crystal	symmetry	system	functional	remark	result	experiment
CrScGe	No. 62	-	GGA-PBE	-	volume per atom 17 Å3/atom	-
AlIn$_{2}$AsSb$_{2}$	No. 156	-	LDA	-	E$_{form}$ -0.1 eV atom⁻¹	-
LiSbSe$_{2}$	No. 8	-	GGA-PBEsol	-	volume per atom 23 Å3/atom	-
Au$_{3}$K$_{3}$Sb$_{2}$	No. 166	uniaxially strained by -0.75% along [0001]	GGA-PBE	without LO-TO splitting	highest phonon wavenumber at q = 0 (without LO–TO splitting) 181 cm⁻¹	-
2H-silver gallate	-	-	GGA-PBE	-	shear modulus (VRH average) 45.76 GPa; VRH-averaged elastic modulus E 123.4 GPa; second-order elastic constant C$_{11}$ 216.8 GPa; second-order elastic constant C$_{12}$ 80.68 GPa; second-order elastic constant C$_{13}$ 68.10 GPa	-
klockmannite copper monoselenide	-	-	vdW-DF-cx	-	E$_{form}$ 0.0 eV atom⁻¹	formation enthalpy = -39.6 kJ/mol (at 298 K, by calorimetry)
Ge$_{3}$Hf$_{3}$N$_{8}$	No. 174	-	GGA-PBEsol	-	E$_{form}$ -0.8 eV atom⁻¹	-
Fe$_{5}$SbO$_{8}$	No. 5	-	PBE+U	-	volume per atom 12 Å3/atom	-
Hg$_{3}$Cd$_{2}$Se$_{2}$Te$_{3}$	No. 44	(001) biaxial strain, ε = +3%	GGA-PBEsol	-	volume per atom 33 Å3/atom	-
Al$_{2}$InP$_{2}$As	No. 44	-	GGA-PBE	-	calculated electronic band gap 1.2 eV	-
ReMnBa$_{2}$Sb$_{4}$	No. 119	uniaxially strained by -0.75% along [110]	GGA-PBE	-	magnetic moment 0.3 Bohr magnetons per atom	-
TlLa$_{3}$	No. 221	(001) biaxial strain, ε = -1.2%	MS2	-	density of states within about 0.2 eV of the Fermi energy 1.339 states/eV per atom; average Fermi velocity 2.843 10⁵ m/s	-
Mo$_{3}$Ta	No. 65	-	GGA-PBE	-	density of states within about 0.2 eV of the Fermi energy 0.481 states/eV per atom; average Fermi velocity 6.879 10⁵ m/s	-
MnN (manganese mononitride)	No. 225	-	r²SCAN	not the ground state	density of states within about 0.2 eV of the Fermi energy 0.456 states/eV per atom; average Fermi velocity 6.505 10⁵ m/s; spin polarization near the Fermi level 15.79 %; largest on-site spin moment 3.248 Bohr magnetons	MnN (θ, tetragonally distorted rocksalt, I4/mmm): ordered moment = 3.3 μB (for Mn, 298 K, neutron powder diffraction)
Ir$_{3}$Ti$_{3}$GeSi$_{2}$	No. 174	-	PW91	-	density of states within about 0.2 eV of the Fermi energy 0.757 states/eV per atom	-
Ni$_{3}$Zn$_{2}$O$_{5}$	No. 166	ferromagnetic order	LAK	-	largest on-site spin moment 1.715 Bohr magnetons	-